[r2SCAN] Co3N [P-6m2, no. 187]: volume = 9.3 Å³/atom
[rVV10] NbSe2I2 [C2/m]: volume = 30.8 Å³/atom
[HSE12s] chalcopyrite ZnSiP2 [I-42d], -2% uniaxial strain along [110]: volume = 18.9 Å³/atom
[r2SCAN] CsCl-type VFe (remark: doubtful): volume = 12.6 Å³/atom [experiment: volume 12.32 Å³/atom (diffraction)]
[PET-OMat-S (machine-learned potential)] Pb4SSe2Te [R3m], +3% biaxial strain in the (11-20) plane: volume = 31.7 Å³/atom
[OFR2] SrOsIrSe6 [P312, no. 149]: volume = 23.5 Å³/atom
[SevenNet-0 (machine-learned potential)] NaKH2 [R3m]: volume = 19.2 Å³/atom
[vdW-DF3-opt1] PtCu2Al [F-43m, no. 216]: volume = 13.0 Å³/atom
[PET-MAD-S 1.6 (machine-learned potential)] SrMgLaIn [P4mm, no. 99]: volume = 33.1 Å³/atom
[Stillinger-Weber (force field)] Cd2Hg3S3Se2 [Imm2], +2.4% biaxial strain in the (001) plane: volume = 26.7 Å³/atom
[HSE06] ScPt2Ga [P63/mmc]: volume = 17.1 Å³/atom
[SevenNet-l3i5 (machine-learned potential)] Sc3AlN4 [I4/mmm, no. 139], +0.5% biaxial strain in the (001) plane: volume = 11.0 Å³/atom